Calculated properties

formula & space group & measured & theory & remark & result \\
\hline
α-cristobalite SiO2 & P41212 & SiO2 (P42/mnm): optical gap 8.75 eV (single crystal, 290 K, optical absorption threshold) & HSE06 & - & theoretical minimum direct energy gap 7.51 eV \\
monoclinic K$_{3}$Tb(PO$_{4}$)$_{2}$ & P2$_{1}$/m & - & HSE06 & 4f levels left out & theoretical minimum direct energy gap 7.05 eV; theoretical E$_{g}$ (with SOC) 6.97 eV \\
CuHg2GaSe4 & I-42m & - & HSE06 & - & theoretical minimum direct energy gap 0.48 eV \\
trigonal BaCd$_{2}$P$_{2}$ & P-3m1 & band gap 1.46 eV (powder, photoluminescence) & HSE06 & - & theoretical minimum direct energy gap 1.48 eV; theoretical E$_{g}$ (with SOC) 1.45 eV \\
wollastonite (CaSiO3) & P-1 & - & HSE06 & - & theoretical minimum direct energy gap 6.82 eV \\
clinopyroxene-type LiVO$_{3}$ & - & band gap 3.1 eV (powder, 295 K, diffuse reflectance) & HSE06 & - & theoretical minimum direct energy gap 4.74 eV \\
monoclinic Na$_{2}$Hg$_{2}$Se$_{3}$ & C2/c & - & HSE06 & - & theoretical minimum direct energy gap 1.14 eV \\
NdH2Br & R-3m & - & HSE06 & 4f levels left out & theoretical minimum direct energy gap 2.70 eV; theoretical E$_{g}$ (with SOC) 2.48 eV \\
Ba3In2P4 & C2/c & - & HSE06 & - & theoretical minimum direct energy gap 1.82 eV \\
rhombohedral MgTiN$_{2}$ & R-3m & - & HSE06 & - & theoretical minimum direct energy gap 2.57 eV \\
tetragonal MgCd$_{4}$S$_{5}$ & I-4 & - & HSE06 & - & theoretical minimum direct energy gap 2.59 eV; theoretical E$_{g}$ (with SOC) 2.57 eV \\
trigonal Mg$_{2}$In$_{2}$S$_{5}$ & P-3m1 & - & HSE06 & - & theoretical minimum direct energy gap 2.07 eV; theoretical E$_{g}$ (with SOC) 2.04 eV \\
cubic Mg$_{2}$Ge & - & smallest direct gap 1.64 eV, density 3.09 g/cm³ (298 K) & B3LYP & - & theoretical minimum direct energy gap 2.03 eV; density ρ 3.06 g/cc; ΔE vs. competing phases -136 meV atom⁻¹ \\
Hg2Ge2AsP3 & C2 & - & HSE06 & - & theoretical minimum direct energy gap 0.50 eV; theoretical E$_{g}$ (with SOC) 0.48 eV; density ρ 6.43 g/cc; ΔE vs. competing phases 10 meV atom⁻¹ \\
orthorhombic CaBiTaO$_{5}$ & Pbca & - & HSE06 & - & theoretical minimum direct energy gap 4.38 eV; density ρ 7.35 g/cc; ΔE vs. competing phases 22 meV atom⁻¹ \\
CdGeO3 ilmenite & R-3 & - & HSE06 & - & theoretical minimum direct energy gap 3.52 eV; theoretical E$_{g}$ (with SOC) 3.36 eV \\
Ba3CaNb2O9 & P-3m1 & - & HSE06 & - & theoretical minimum direct energy gap 4.42 eV \\
TmCuSe2 & P3m1 & - & HSE06 & 4f levels left out & theoretical minimum direct energy gap 2.51 eV; theoretical E$_{g}$ (with SOC) 1.92 eV \\
trigonal BaTa$_{2}$O$_{6}$ & P-31m & BaTa2O6 (hexagonal, P6/mmm): density 7.65 g/cm³ (experimental density); BaTa2O6 (orthorhombic): band gap 4.1 eV; BaTa2O6 (tetragonal, P4/mbm): band gap 3.8 eV & HSE06 & - & theoretical minimum direct energy gap 6.12 eV; theoretical E$_{g}$ (with SOC) 5.94 eV; density ρ 7.01 g/cc; ΔE vs. competing phases -54 meV atom⁻¹ \\
tetragonal Cs$_{2}$Cu$_{2}$TiSe$_{4}$ & P4$_{2}$/mcm & - & HSE06 & - & theoretical minimum direct energy gap 2.68 eV; theoretical E$_{g}$ (with SOC) 2.22 eV \\
SrGeSe2 & Pmc21 & - & r2SCANh & - & theoretical minimum direct energy gap 1.34 eV; theoretical E$_{g}$ (with SOC) 1.24 eV; density ρ 5.03 g/cc; ΔE vs. competing phases 60 meV atom⁻¹ \\
rhombohedral ZrSn(BO$_{3}$)$_{2}$ & R-3 & - & HSE06 & - & theoretical minimum direct energy gap 4.65 eV \\
Sr2BiFeS5 & Pnma & - & HSE06 & - & theoretical minimum direct energy gap 2.13 eV; theoretical E$_{g}$ (with SOC) 2.04 eV \\
tetragonal GaAlSb$_{2}$ & I-42d & - & HSE06 & - & theoretical minimum direct energy gap 1.58 eV; theoretical E$_{g}$ (with SOC) 1.19 eV \\
orthorhombic BaErCuS$_{3}$ & Cmcm & - & HSE06 & 4f levels left out & theoretical minimum direct energy gap 2.32 eV; theoretical E$_{g}$ (with SOC) 2.04 eV \\
monoclinic Ge$_{4}$SiSe$_{6}$ & Cc & - & HSE06 & - & theoretical minimum direct energy gap 1.81 eV; theoretical E$_{g}$ (with SOC) 1.61 eV \\
tetragonal Cd$_{4}$TeSe$_{2}$S & I-42m & - & r2SCAN+rVV10 & - & theoretical minimum direct energy gap 1.07 eV \\
SrTiN2 & P4/nmm & band gap 1.63 eV (polycrystal, optical absorption edge) & HSE06 & - & theoretical minimum direct energy gap 1.99 eV; theoretical E$_{g}$ (with SOC) 1.97 eV; density ρ 4.72 g/cc; ΔE vs. competing phases -147 meV atom⁻¹ \\
tetragonal MgHgS$_{2}$ & I-42d & - & HSE06 & - & theoretical minimum direct energy gap 2.30 eV \\
CdZnTeSe & R3m & - & HSE06 & - & theoretical minimum direct energy gap 1.65 eV; theoretical E$_{g}$ (with SOC) 1.38 eV \\
monoclinic Cu$_{2}$CdSnSe$_{3}$S & Cm & - & HSE06 & - & theoretical minimum direct energy gap 0.74 eV \\
monoclinic Na$_{2}$ReO$_{3}$ & P2$_{1}$/m & - & HSE06 & - & theoretical minimum direct energy gap 2.83 eV; theoretical E$_{g}$ (with SOC) 2.73 eV \\